DFT results

* In5AlP6 (Pm): HSE06@PBE calculated band gap 1.44 eV
* zinc-blende ZnSe (F-43m), (110) surface, 5.9 Å film: HSE06 hybrid DFT calculated band gap 2.81 eV; vs expt.: bulk ZnSe (F-43m): band gap = 2.67 eV (300 K, direct)
* rock-salt PbTe (Fm-3m), (001) surface, 12.9 Å film: HSE06 hybrid DFT calculated band gap 1.51 eV; vs expt.: bulk PbTe (cubic, Fm-3m): band gap = 0.29 eV (300 K)
* TiSiC2 (P3m1): HSE06 hybrid DFT calculated band gap 1.67 eV
* SnS, sheet: GGA-PBE calculated band gap 1.48 eV
* rock-salt germanium carbide(0 0 1) surface, 6.5 Å film: WC calculated band gap 0.00 eV
* Ga2AlP2As (P3m1), (11-20) surface, 9.8 Å film: RPBE calculated band gap 0.93 eV
* A15 tungsten(1 1 1) surface, 6.9 Å film: GGA-PBEsol calculated band gap 0.00 eV; vs expt.: bulk W (β, Pm-3n): band gap = 0 eV (a metal, no gap)
* zinc-blende Si₀.₅Ge₀.₅ (F-43m): HSE06 hybrid DFT calculated band gap 1.19 eV; vs expt.: Si0.5Ge0.5 (alloy, amorphous): optical gap = 1.45 eV (film, hydrogenated a-Si,Ge:H, about 50 at.% Ge, glow discharge, Tauc plot)
* BN (P-6m2): HSE06 hybrid DFT calculated band gap 5.70 eV; vs expt.: optical gap = 6.04 eV (deep-UV cryogenic micro-photoluminescence of the exciton)
* CaCdF4 (Pmmn): HSE06 hybrid DFT calculated band gap 6.27 eV
* Ni₂CuZn(1 1 0) surface (Fm-3m), 8.0 Å film: DFT-LDA calculated band gap 0.00 eV
* CoNiSi₂(0 1 0) surface (Pmc2₁), 11.7 Å film: r2SCAN meta-GGA calculated band gap 0.00 eV
* hcp rhodium metal(11-20) surface, 9.5 Å film: DFT-LDA calculated band gap 0.00 eV; vs expt.: bulk Rh (phase not stated): band gap = 0 eV (a metal, no gap)
* 2H-WSSe, 2D slab, 1 layer: PBE+D3(BJ) calculated band gap 1.79 eV; vs expt.: WSSe (P3m1): optical gap = 1.89 eV (film, 1 layer, 4 K, reflectance contrast and photoluminescence)
* K₄IrO₄(1 0 0) surface (I4/m), 7.8 Å film: PW91 calculated band gap 0.32 eV